Calculated properties

PET-OMat-S (machine-learned potential) run on InAlAsBi (Pmm2) finished: B0 = 43 GPa
DFT (r2SCAN) run on GeSi5N8 (I-4, no. 82), under biaxial strain of -2% in the (110) plane (remark: doubtful) finished: harmonic mean of the directional hole effective masses = 1.319 m_e, strain energy = 15.06 meV atom⁻¹
DFT-PBEsol run on Co5NiSi3 (Amm2) finished: density ρ = 7.416 g/cm^3, avg. NN distance rNN = 2.248 Å, a-axis length = 3.369 Å, b lattice parameter = 10.11 Å, c-axis lattice parameter = 5.757 Å, mean distance between the Co site and its first-shell neighbors = 2.452 Å
HSE06@PBE run on Ba4MgZnAs4 (I222, no. 23) (remark: doubtful: the step to a band edge, which was taken from another method's bands, may not hold here) finished: theoretical bandgap energy = 1.4 eV
DFT (r2SCAN) run on CdZnSeS (Pmm2, no. 25), under biaxial strain of -2% in the (001) plane finished: V/N = 24 Å³/atom
DFT-PBE run on PbSiC2 (P3m1, no. 156), cell parameters taken from SnSiC2 finished: avg. NN distance rNN = 1.981 Å, average of the 4 shortest interatomic distances from the Pb site = 2.159 Å
DFT-PBE run on Rb5CuSe3 (P-62m, no. 189), under biaxial strain of +1% in the (11-20) plane finished: strain energy = 0.428 meV atom⁻¹, avg. in-plane stress (+ = tension) = 0.164 GPa
DFT-PBEsol run on MgSiAs2 (R-3m, no. 166) finished: DOS within ~0.2 eV of EF = 0.402 states/eV per atom, average Fermi velocity = 6.586 10⁵ m/s
PBEsol+D3 run on Zn2Ge2N3Cl3 (R3, no. 146) (remark: doubtful) finished: harmonic mean of the directional hole effective masses = 0.959 m_e
DFT (LDA) run on CdZnCl4, sheet finished: ionization energy = 8.2 eV
GFN1-xTB (tight binding) run on Ga2AlAs3 (I-4m2, no. 119) finished: V/N = 23 Å³/atom
DFT-PBE run on Sc4AlN5 (C2/m, no. 12) finished: Debye temperature (elastic) = 878.5 K
DFT (r2SCAN) run on TaNbC2 (P-6, no. 174), (0001) biaxial strain, ε∥ = +2.4%, ε⊥ = 0 finished: DOS within ~0.4 eV of EF = 0.473 states/eV per atom, strain energy = 21.53 meV atom⁻¹, avg. in-plane stress (+ = tension) = 11.43 GPa
DFT-PBE run on HfRuN2 (P-6m2) finished: density ρ = 11.58 g/cm^3, avg. NN distance rNN = 2.225 Å, a-axis length = 3.125 Å, c-axis lattice parameter = 5.215 Å, average of the 6 shortest interatomic distances from the Ru site = 2.227 Å
DFT (LDA) run on Ni3Cu3In2 (R3m, no. 160), at a pressure of 3 GPa finished: DOS within ~0.2 eV of EF = 0.508 states/eV per atom
revTPSS run on Fe2SnSi (P-6m2, no. 187) finished: DOS within ~0.4 eV of EF = 0.768 states/eV per atom, spin polarisation near the Fermi level = -39.84 %, maximum atom-resolved spin moment = 1.513 Bohr magnetons
SevenNet-l3i5 (machine-learned potential) run on TiNiAl2 (P3m1, no. 156) finished: formation enthalpy = -0.2 eV/atom
MACE-MPA-0 (machine-learned potential) run on Cd5Zn5S2Te8 (Cm, no. 8), (100) biaxial strain, ε∥ = +2%, ε⊥ = 0 finished: strain energy = 7.060 meV atom⁻¹, avg. in-plane stress (+ = tension) = 1.735 GPa
DFT (r2SCAN) run on Si (C2/m, no. 12), +3.6% uniaxial strain parallel to [100] finished: theoretical bandgap energy = 0.5 eV [expt.: unstrained Si (diamond cubic, Fd-3m): band gap 1.17 eV (0 K, literature experimental gap versus temperature)]
rev-vdW-DF2 run on Sn5S3Se7 (P3m1, no. 156) finished: formation enthalpy = -0.4 eV/atom
DFT (LDA) run on HfTaNb2N4 (Pmm2, no. 25), under biaxial strain of -1% in the (001) plane finished: DOS within ~0.2 eV of EF = 0.320 states/eV per atom, avg. in-plane stress (+ = tension) = -7.106 GPa
PET-OMat-S (machine-learned potential) run on InN (F-43m), +1.5% uniaxial strain along [110] finished: strain energy = 1.783 meV atom⁻¹, uniaxial stress (tension positive) = 2.299 GPa
PET-OMAD-S (machine-learned potential) run on Pd3In (Pm-3m, no. 221) finished: formation enthalpy = -0.5 eV/atom [expt.: Pd3In (I4/mmm): formation enthalpy -212.6 kJ/mol (powder, 320 K, liquid-tin solution calorimetry)]
DFT-PBEsol run on BaPbV2Se6 (P-6m2, no. 187) finished: net magnetization = 0.2 μ_B/atom
DFT-PBEsol run on TiTaMo2 (P4/mmm) finished: formation enthalpy = -0.1 eV/atom
SevenNet-0 (machine-learned potential) run on NaInO2 (R-3m) (remark: without LO-TO splitting) finished: highest Γ-point phonon frequency = 501 cm⁻¹
MACE-MPA-0 (machine-learned potential) run on Si3C (R3m), -4.5% uniaxial strain along [1-100] finished: strain energy = 6.321 meV atom⁻¹, uniaxial stress (tension positive) = -2.710 GPa
DFT-PBEsol run on InGaPSb (Pmm2, no. 25), under biaxial strain of -1.2% in the (100) plane finished: V/N = 26 Å³/atom
DFT (LDA) run on Mo2S3Se (P-6m2, no. 187) (remark: doubtful: it includes the strain energy of another functional's geometry) finished: energy per atom referenced to the P3m1 atomic arrangement = 2.264 meV atom⁻¹
PBE+D3(BJ) run on Al2AsSb (R3m, no. 160), [1-100]–[0001] shear strain: +3% finished: lowest zone-center optical phonon frequency (negative if imaginary) = 57.44 cm⁻¹
PBE0@PBE run on TeMoO6 (I4/m) finished: theoretical bandgap energy = 3.2 eV
r²SCAN0 run on W2Mo2S7Se (Pm) finished: theoretical smallest direct gap = 2.768 eV